Computed values

Q: What does MACE-MPA-0 (machine-learned potential) give for c-BN (+2% biaxial strain in the (001) plane, other dimensions held)?
A: The strain energy is 13.88 meV per atom and the direction-averaged in-plane stress σip (positive for tension) is 18.49 GPa.

Task: estimate the GFN1-xTB (tight binding) result for PtS2 (P-3m1, #164) (+1.6% biaxial strain in the (0001) plane, other dimensions held) (remark: without LO-TO splitting).
Answer: highest optical phonon frequency at Γ 274 cm-1
Measurements on PtS2 (P-3m1) find a highest zone-centre phonon of 343 cm⁻¹ (film, Raman).

Q: What does DFT (PBE) give for FeS (P6_3/mmc, #194)?
A: The DOS within ~0.2 eV of EF is 1.052 states/eV per atom and the Fermi-surface average of vF is 2.656 10⁵ m/s.

Q: What does DFT (PBE) give for Fe3Ni3Si2 (Pmmm, #47) (+2% biaxial strain in the (100) plane, other dimensions held)?
A: The magnetic moment per atom is 0.83 Bohr magnetons per atom.

Q: What does DFT-LDA give for antiperovskite ZnCNi3?
A: The enthalpy of formation is -0.09 eV/atom.

Task: estimate the DFT (r2SCAN) result for ordered InP0.375As0.625 (Amm2, #38).
Answer: reciprocal of the direction-averaged inverse hole effective mass 0.081 m₀

Q: What does PBE+D3(BJ) give for TaSe2 (R-3m, #166) (on the lattice of TaS2) (remark: without LO-TO splitting)?
A: The highest optical phonon frequency at Γ is 287 cm-1.

Task: estimate the PET-OMAD-S (machine-learned potential) result for ordered W0.5Mo1.5N (Pmm2, #25).
Answer: volume 11.9 A^3/atom